Relaxed structures from a DFT study of GaN (P63mc) with Hg on 2.78% of the Ga sites (1.2×10²¹ cm⁻³); periodic array of neutral dopants, at the undoped r2SCAN lattice

They can include metastable forms, forms that only their symmetry keeps from distorting, and reference structures, such as a clean host or a free molecule. Many lattices were held, and may come from another functional.

A doped cell (35 Ga, 1 Hg and 36 N atoms, net moment 1 μB), relaxed in r2SCAN on the undoped crystal's lattice:
72
Lattice="4.7758 -8.2719 0 -4.7758 -8.2719 0 0 0 -10.3689" pbc="T T T"
Ga -1.604 -11.939 -10.365
Ga 1.605 -11.939 -10.365
Ga -3.181 -9.207 -10.366
Ga 0.001 -9.192 -10.367
Ga 3.183 -9.207 -10.366
Ga -1.577 -6.428 -10.366
Ga 1.578 -6.428 -10.366
Ga 0.001 -3.677 -10.367
N 0.001 -14.706 -8.412
N -1.61 -11.941 -8.426
N 1.611 -11.941 -8.426
N -3.185 -9.212 -8.427
N 0.001 -9.191 -8.412
N 3.187 -9.212 -8.427
N -1.575 -6.422 -8.427
N 1.576 -6.422 -8.427
N 0.001 -3.677 -8.413
Ga 0.001 -12.846 -7.826
Ga -1.593 -10.112 -7.773
Ga 1.594 -10.112 -7.773
Ga -3.164 -7.365 -7.827
Ga 0.001 -7.351 -7.774
Ga 3.165 -7.365 -7.826
Ga -1.59 -4.595 -7.776
Ga 1.591 -4.595 -7.776
Ga 0.001 -1.841 -7.776
N 0.001 -12.648 -5.922
N -2.991 -7.465 -5.923
N 2.993 -7.464 -5.922
N -1.589 -10.11 -5.822
N 1.591 -10.11 -5.822
N 0.001 -7.356 -5.822
N -1.592 -4.596 -5.819
N 1.593 -4.596 -5.819
N 0.001 -1.839 -5.819
Ga -1.604 -11.935 -5.175
Ga 1.605 -11.935 -5.175
Ga -3.177 -9.21 -5.175
Ga 0.001 -9.192 -5.188
Ga 3.178 -9.21 -5.175
Ga -1.573 -6.43 -5.176
Ga 1.574 -6.43 -5.175
Ga 0.001 -3.677 -5.183
Hg 0.002 -14.708 -5.103
N -1.588 -11.95 -3.225
N 1.59 -11.95 -3.225
N -3.183 -9.188 -3.226
N 0.001 -9.191 -3.235
N 3.184 -9.188 -3.226
N -1.594 -6.436 -3.226
N 1.595 -6.436 -3.226
N 0.001 -3.677 -3.234
N 0 -14.705 -2.929
Ga -1.589 -10.109 -2.593
Ga 1.591 -10.109 -2.593
Ga 0.001 -7.356 -2.593
Ga -1.591 -4.596 -2.592
Ga 1.593 -4.596 -2.591
Ga 0.001 -1.838 -2.592
Ga 0.001 -12.841 -2.532
Ga -3.16 -7.367 -2.532
Ga 3.162 -7.366 -2.533
N 0.001 -12.843 -0.588
N -1.588 -10.109 -0.645
N 1.589 -10.109 -0.645
N -3.162 -7.366 -0.588
N 0.001 -7.357 -0.645
N 3.163 -7.366 -0.588
N -1.588 -4.594 -0.644
N 1.59 -4.594 -0.644
N 0.001 -1.842 -0.644
Ga 0 -14.706 -0.013
